Computed values

Ga2Ti6O (#225); PBEsol; formation energy from the elements: -0.95 eV/atom
L12 Ni3Sn (#221); OFR2; formation energy from the elements: -0.18 eV/atom [experiment: Ni3Sn (P63/mmc): formation enthalpy = -93.8 kJ/mol]
MgHgZnS3 (Imm2); PBEsol; formation energy from the elements: -0.81 eV/atom
W2Ta3Ni (Cm); r2SCAN; formation energy from the elements: 0.20 eV/atom
W2MoCrN4 (P-62m); BEEF-vdW (remark: doubtful: it includes the strain energy of another functional's geometry); formation energy from the elements: -0.20 eV/atom
BiCsCl6 (#166); HSE06; formation energy from the elements: -0.96 eV/atom
Pb2Au2ScY (#156); PET-MAD-S 1.6 (machine-learned potential); formation energy from the elements: -0.64 eV/atom
Pb7S6Se (#148); PET-MAD-S 1.6 (machine-learned potential); formation energy from the elements: -0.70 eV/atom
Pb2CdZnSe4 (P3m1); HSE06; formation energy from the elements: -0.58 eV/atom
NbTiLu2O7 (#8); MACE-MPA-0 (machine-learned potential); formation energy from the elements: -3.34 eV/atom
Ti2SiGe (Pmc21); vdW-DF3-opt2 (remark: doubtful: it includes the strain energy of another functional's geometry); formation energy from the elements: -0.69 eV/atom
GaPd2Sc (#63); r2SCAN (remark: doubtful: it includes the strain energy of another functional's geometry); formation energy from the elements: -0.88 eV/atom